{"formula": "PtSSe", "sg": "R-3m", "xc": "HSE06+D3(BJ)", "calculated direct band gap [eV]": 1.277}
{"formula": "MgCdHgSe3", "sg": "Cm", "xc": "SCAN", "calculated direct band gap [eV]": 0.915}
{"formula": "ordered In0.5Al0.5MoO4", "sg": "P-3m1", "case": "(0001) in-plane biaxial strain of -0.5%", "xc": "DD-r2SCANH", "calculated direct band gap [eV]": 5.348}
{"formula": "Cd2ZnS3", "sg": "P6_3mc", "xc": "PBEsol0", "calculated direct band gap [eV]": 2.885}
{"formula": "Mg3Zn3HfO8", "sg": "C2/m", "xc": "DD-RSH-CAM", "calculated direct band gap [eV]": 5.551}
{"formula": "Mg3NSb", "sg": "Pm-3m", "case": "at 15 GPa", "lab value": "Mg3NSb (Pm-3m): smallest direct gap 1.3 eV (film, 295 K, optical absorption onset)", "xc": "DD-r2SCANH", "calculated direct band gap [eV]": 1.561}
{"formula": "CdZn6S7", "sg": "R3m", "case": "+5.4% [11-20]/[0001] shear strain", "xc": "PBE0", "calculated direct band gap [eV]": 3.388, "strain-induced change in total energy [meV per atom]": 5.029, "shear stress σs [GPa]": 1.445}
{"formula": "LaInF4", "sg": "C2/c", "xc": "HSE03+SOC", "calculated direct band gap [eV]": 3.820, "orientationally averaged effective hole mass (harmonic average) [m_0]": 1.673}
{"formula": "InAlB2N4", "sg": "Pm", "case": "-2.25% uniaxial strain along [001]", "xc": "HSE06", "calculated direct band gap [eV]": 3.695}
{"formula": "TaBiO5", "sg": "C2/c", "xc": "HSE06", "calculated direct band gap [eV]": 2.702}
{"formula": "ordered Mg0.2Zn0.8S0.2Se0.8", "sg": "I-4m2", "case": "under uniaxial strain of +2% in the [001] direction", "xc": "optB88-vdW", "calculated direct band gap [eV]": 1.397}
{"formula": "ZrSe2", "sg": "P21/m", "lab value": "ZrSe2 (P-3m1): smallest direct gap 1.61 eV", "xc": "HSE06", "calculated direct band gap [eV]": 1.648}
{"formula": "AuCd2GaTe4", "sg": "I-42m", "xc": "B3LYP", "calculated direct band gap [eV]": 0.815}
{"formula": "Cu2ZnSiS4", "sg": "Pmn21", "case": "+1.5% biaxial strain in the (001) plane", "lab value": "unstrained Cu2ZnSiS4 (wurtz-stannite, Pmn21): smallest direct gap 3.32 eV (300 K)", "xc": "TM", "calculated direct band gap [eV]": 1.385}
{"formula": "GaAl5PAs5", "sg": "P3m1", "case": "(0001) in-plane biaxial strain of -1.2%", "xc": "r2SCAN", "calculated direct band gap [eV]": 1.925}
{"formula": "CsPOBrCl3", "sg": "P1", "xc": "TPSS", "calculated direct band gap [eV]": 2.938}
{"formula": "ordered TiPtGe0.5Si0.5", "sg": "R3m", "xc": "DD-RSH-CAM", "calculated direct band gap [eV]": 1.840}
{"formula": "AgCuSc2Se4", "sg": "I-42m", "case": "under uniaxial strain of +1.5% in the [001] direction, other dimensions fixed", "xc": "HSE06", "calculated direct band gap [eV]": 2.355}
{"formula": "ZnHg2SSe2", "sg": "Cmc2_1", "case": "at the lattice parameters of CdHg2SSe2", "xc": "HSE06", "calculated direct band gap [eV]": 0.586}
{"formula": "ordered CsSr0.5Ca0.5H3", "sg": "Fm-3m", "xc": "PBEsol", "calculated direct band gap [eV]": 2.698}
{"formula": "Mg2SiO4", "sg": "Fd-3m", "case": "(110) in-plane biaxial strain of +1%", "lab value": "unstrained Mg2SiO4 (forsterite, Pnma): band gap 8.4 eV (single crystal)", "xc": "CAM-B3LYP", "calculated direct band gap [eV]": 10.24}
{"formula": "B5N2P2As", "sg": "I-4m2", "case": "at 7.5 GPa", "xc": "AM05", "remark": "doubtful: the gap is so narrow that the bands may be crossed or inverted", "calculated direct band gap [eV]": 0.114}
{"formula": "LuInS2", "sg": "R3m", "case": "on the lattice of LuInSe2", "xc": "HSE06", "calculated direct band gap [eV]": 2.706}
{"formula": "Al3PSb2", "sg": "I-4m2", "case": "(001) in-plane biaxial strain of -3%", "xc": "B3PW91", "calculated direct band gap [eV]": 1.842}
{"formula": "Li2BiSbO4", "sg": "P2/m", "xc": "HISS+SOC", "calculated direct band gap [eV]": 2.235}
{"formula": "ordered In0.4Al0.6As0.4Sb0.6", "sg": "R3m", "case": "(0001) in-plane biaxial strain of -3%", "xc": "HSE06", "calculated direct band gap [eV]": 1.028, "strain-induced change in total energy [meV per atom]": 21.44, "average in-plane stress (tensile positive) [GPa]": -4.106}
{"formula": "ordered Sc0.25Al0.75N", "sg": "P3m1", "case": "+1% biaxial strain parallel to (0001), zero out-of-plane strain", "xc": "LDA", "calculated direct band gap [eV]": 3.012}
{"formula": "Cd3ZnSe4", "sg": "I-42m", "xc": "HISS", "calculated direct band gap [eV]": 2.069}
{"formula": "KMg3ZnPAs2", "sg": "Pmm2", "xc": "HSE06", "calculated direct band gap [eV]": 1.884}
{"formula": "ordered As2Te2Se0.5S0.5", "sg": "P2/m", "xc": "r2SCAN+rVV10", "calculated direct band gap [eV]": 0.739}
{"formula": "ScOCl", "sg": "Pmmn", "xc": "r2SCAN+D3(BJ)", "calculated direct band gap [eV]": 4.814}
{"formula": "ScAs3S6", "sg": "R3m", "case": "on the lattice of ScAs3Se6", "xc": "DD-r2SCANH", "calculated direct band gap [eV]": 1.566}